Simulation summary

DFT-PBEsol gives orthorhombic NbWSi<sub>4</sub> (#65) (remark: without LO-TO splitting) a highest zone-center phonon of 400 cm-1.

In experiments on Pt2Si (I4/mmm) at ambient pressure, the density is 16.268 g/cm³ (X-ray). In experiments on Pt2Si (α, ZrH2 type, I4/mmm) at ambient pressure, a = 3.933, c = 5.91 Å (at 34 at.% Si). DFT-PBEsol gives alpha-Pt<sub>2</sub>Si (at a pressure of 1.5 GPa) a lattice constant a of 3.922 Å, a lattice constant c of 5.929 Å, a density of 15.23 g/cm³, a mean distance to the nearest neighbour of 2.458 Å, a shortest distance from Pt to its first shell of neighbours of 2.458 Å and a longest distance from Pt to its first shell of neighbours of 2.965 Å.

In experiments on Cu3SbS4 (I-42m) at ambient pressure, the volume is 19.49 Å³/atom (diffraction). DFT-PBEsol predicts that famatinite Cu3SbS4 (I-42m) (at 12 GPa) has a volume of 16.9 Å³/atom.

PET-OMAD-S (machine-learned potential) gives In2GaAlAs4 (P-42m) (remark: without LO-TO splitting) a highest zone-center phonon of 326 cm-1.

DFT-PBEsol gives breithauptite (NiSb) (#194) (+3% uniaxial deformation along [0001]) (remark: without LO-TO splitting) a highest zone-center phonon of 234 cm-1.

WC predicts that L12 ScPt<sub>3</sub> has a density of states within about 0.2 eV of the Fermi level of 0.659 states/eV per atom and a mean Fermi velocity of 3.995 10⁵ m/s.

PET-OMAD-S (machine-learned potential) gives cubic ordered Zn<sub>0.25</sub>Cd<sub>0.75</sub>Se (#215) a transverse speed of sound in a polycrystal of 1.800 km/s and an elastic Debye temperature of 201.8 K.

DFT-r2SCAN predicts that tetragonal PdPtGe (#119) (remark: without LO-TO splitting) has a highest zone-center phonon of 223 cm-1.

Experimentally, unstrained AuIn2 (CaF2 type, Fm-3m) has a = 6.51 Å. Experimentally, unstrained AuIn2 (Fm-3m) has a density of 10.3 g/cm³. DFT-PBEsol predicts that blue gold (AuIn<sub>2</sub>) ((111) biaxial strain, ε = +3%) has a lattice constant a of 6.626 Å, a density of 9.759 g/cm³, a mean distance to the nearest neighbour of 2.809 Å, a shortest distance from In to its first shell of neighbours of 2.809 Å, a longest distance from In to its first shell of neighbours of 2.889 Å and a strain normal to the (111) plane of -2.356 %.

Experimentally, AgInTe2 (I-42d) has a formation enthalpy of -123 kJ/mol. DFT-r2SCAN gives AgInTe<sub>2</sub> chalcopyrite a formation energy of -0.38 eV/atom.

PET-OMAD-S (machine-learned potential) gives tetragonal AgAu (#123) a transverse speed of sound in a polycrystal of 1.589 km/s and an elastic Debye temperature of 208.4 K.

DFT-PBEsol gives L21 HfPd<sub>2</sub>In (remark: without LO-TO splitting) a highest zone-center phonon of 157 cm-1.